First-principles data

According to r²SCAN+D3(BJ), rhombohedral PdPt$_3$Se$_8$ (space group R-3m) has a volume per atom of 22.3 Å³/atom. At the SevenNet-l3i5 (machine-learned potential) level, orthorhombic ordered Sn$_{0.25}$Ge$_{0.75}$S (space group Pmmm) (pressurized to 1.5 GPa) shows a volume per atom of 21.0 Å³/atom. According to WC, tetragonal AuH$_3$K (space group I4/mmm) has a volume per atom of 13.4 Å³/atom. According to HSE12, rhombohedral Co$_2$In$_2$Ni (space group R3m) has a volume per atom of 15.6 Å³/atom. According to r²SCAN, tetragonal C$_4$Ta$_4$V (space group I4/m) has a volume per atom of 11.8 Å³/atom. According to PET-OMat-S (machine-learned potential), Re3Ru (space group Imm2) (-2.4% uniaxial strain along [001]) has a volume per atom of 14.6 Å³/atom. At the GGA-PBEsol level, monoclinic S$_4$TaV (space group P2/c) shows a volume per atom of 17.4 Å³/atom. According to HSE06, cubic Ir$_7$Si$_6$Y$_4$ (space group Im-3m) has a volume per atom of 16.4 Å³/atom. At the GGA-PBEsol level, ScMn2Al5 (space group I4/mmm) shows a volume per atom of 14.9 Å³/atom. According to r²SCAN, tetragonal Ca$_2$LiO$_6$Ru (space group I4/m) has a volume per atom of 11.0 Å³/atom. According to vdW-DF-C09, vacancy-ordered double perovskite Br$_6$Rb$_2$Se has a volume per atom of 31.1 Å³/atom. According to rev-vdW-DF2, trigonal ordered CuGaSe$_{1.75}$Te$_{0.25}$ (space group P3m1) has a volume per atom of 23.1 Å³/atom. At the r²SCAN level, rhombohedral Al$_7$As$_3$P$_2$Sb$_2$ (space group R3m) shows a volume per atom of 23.9 Å³/atom. According to GGA-PBEsol, tetragonal GeSc$_2$Te (space group I-42d) has a volume per atom of 31.0 Å³/atom. At the r²SCAN level, Ba3Pb2Si2 (space group Immm) shows a volume per atom of 34.8 Å³/atom. At the GGA-PBEsol level, trigonal HfSe$_6$SnZr (space group P3m1) (pressurized to 1.5 GPa) shows a volume per atom of 23.7 Å³/atom. According to r²SCAN, monoclinic Al$_3$CoCu$_2$LiScTa (space group Pm) ((001)-plane biaxial strain: -1.6%) has a volume per atom of 14.8 Å³/atom. At the GGA-PBEsol level, cubic AgAuTa$_6$ (space group Pm-3) shows a volume per atom of 17.4 Å³/atom. Measurements on CuCNS (Pbca) find a volume of 16.53 Å³/atom (diffraction). At the GGA-PBEsol level, beta-CuCNS (space group R3m) shows a volume per atom of 16.6 Å³/atom. At the GGA-PBEsol level, Ba3CaS4 (space group I4/mmm) shows a volume per atom of 29.6 Å³/atom. At the MACE-MPA-0 (machine-learned potential) level, IrCo2 (space group Fd-3m) shows a volume per atom of 12.2 Å³/atom. According to r²SCAN+SOC, tetragonal ordered Ta$_{0.4}$Nb$_{0.6}$ (space group I4/mmm) has a volume per atom of 18.0 Å³/atom. According to GGA-PBEsol, orthorhombic Al$_8$IrNi$_2$PtRh$_4$ (space group Imm2) (under uniaxial strain of -1.5% in the [001] direction) has a volume per atom of 13.1 Å³/atom. At the r²SCAN level, Y2Hf2Rh3 (space group R-3m) shows a volume per atom of 21.1 Å³/atom.